Calculated properties

formula & symmetry & system & experiment & theory & remark & result \\
\hline
W3MoS7Te & Cm & sheet, 1 layer & - & PBE0@PBE & - & calculated band gap 2.9 eV \\
Bi4SSe5 & C2/m & free-standing 2D crystal, 2 layers thick & - & r²SCAN+D4 & - & ionization potential 5.8 eV \\
GaCuBaP2 & I-4m2 & (100)-oriented surface, d_slab = 4.0 Å & - & PBE & - & surface energy 0.6 J/m² \\
VLiCs2S4 & Fddd & - & - & revPBE & doubtful: it includes the strain energy of another functional's geometry & formation energy -1.2 eV per atom \\
Al3GaIn2P6 & Cm & - & - & GFN1-xTB (tight binding) & - & shear modulus (Hill average) 32.81 GPa; Young's modulus (Hill average) 85.08 GPa; highest zone-centre vibration of the computed cell 376.1 cm⁻¹; energy of mixing from GaAlP2 and InAlP2 in the R3m structure -36.34 meV/atom; Poisson's ratio (Hill average) 0.297; Vickers hardness (empirical estimate) 4.954 GPa \\
AlInN2 & Pmn2_1 & - & - & PET-OMAD-S (machine-learned potential) & - & shear modulus (Hill average) 82.71 GPa; Young's modulus (Hill average) 211.7 GPa; Poisson's ratio (Hill average) 0.280; Vickers hardness (empirical estimate) 12.49 GPa; longitudinal speed of sound in a polycrystal 6.997 km/s; transverse speed of sound in a polycrystal 3.868 km/s \\
In2K3Cs9As6 & Pm & - & - & r²SCAN+D3(BJ)-ATM & - & calculated band gap 0.7 eV \\
Co4TiSc & F-43m & neutral Va_Ti defect, relative to the pure elements, supercell of 24 atoms & - & PBEsol & doubtful: it includes the strain energy of another functional's geometry & formation energy 2.6 eV \\
Zr2Hf3N5 & C2/m & C_N defect (next to 6 Hf), substituted fraction x = 1/15 & - & revPBE & doubtful: it includes the strain energy of another functional's geometry & substitution energy 1.0 eV \\
Mo4SSe7 & Cm & free-standing 2D crystal, layer number N = 1 & - & r²SCAN+D3(BJ) & doubtful & electron affinity 3.9 eV \\
zirconium titanate & Pc & - & ZrTiO4 (alloy, Pbcn): band gap = 3.65 eV (diffuse reflectance at room temperature) & PBEsol & - & calculated band gap 2.9 eV \\
Ni3Co & Cmmm & neutral Ni_Co defect, periodic cell with 32 atoms & - & r2SCAN & - & mean outward shift of the defect site's first shell of neighbours 0.003 Å; largest shift of a host atom 0.014 Å \\
Zn2CdHgS4 & P-42m & - & - & MACE-MPA-0 (machine-learned potential) & - & bulk modulus 59 GPa \\
MnP-type platinum silicide & - & (010)-oriented surface, d_slab = 5.4 Å & bulk PtSi (B31, Pnma): band gap = 0 eV (a metal, no gap) & LDA & - & calculated band gap 0.0 eV \\
GaIn2P3 & P3m1 & Mg_In defect (site 2 of 2), substituted fraction x = 1/8 & - & PBEsol & - & calculated widest gap near the Fermi level 0.620 eV; calculated gap between filled and empty levels 0.000 eV \\
monoclinic zirconium dioxide & P2_1/c & (001)-oriented surface, d_slab = 7.8 Å & - & PBEsol & - & ionization potential 7.2 eV \\
IrHfSi2 & Pmn2_1 & (100)-oriented surface, d_slab = 6.1 Å & - & PBE & - & surface energy 1.5 J/m² \\
Sb4SeTe5 & Cm & (010) surface, 6.3 Å film & - & PBE & - & calculated band gap 0.0 eV \\
NiMgO2 & R-3m & neutral H_i defect, relative to the pure elements, supercell of 28 atoms & - & PBEsol & - & formation energy 1.4 eV \\
titanium monosilicide & Cmmm & (010)-oriented surface, d_slab = 8.3 Å & - & LDA (VWN) & doubtful: it includes the strain energy of another functional's geometry & surface energy 1.5 J/m² \\
aluminum nitride & - & Se_N defect, doped at 1 in 18, biaxially strained by +0.75% in the (0001) plane & - & PBEsol & doubtful & net spin moment of the cell 0.333 μB; largest spin moment on one atom 0.008 μB \\
calcium hexaboride & Pm-3m & (110)-oriented surface, d_slab = 5.8 Å & - & PBEsol & - & surface energy 3.0 J/m² \\
Ti2CO & R-3m & - & - & PBE & - & density of states within about 0.2 eV of the Fermi level 0.416 states/eV per atom \\
RuGe & Pm-3m & (110)-oriented surface, d_slab = 8.5 Å & - & r2SCAN & - & mean distance to the nearest neighbour 2.558 Å; distance between the film's outermost nuclei 6.506 Å; shortest distance between two atoms 2.514 Å \\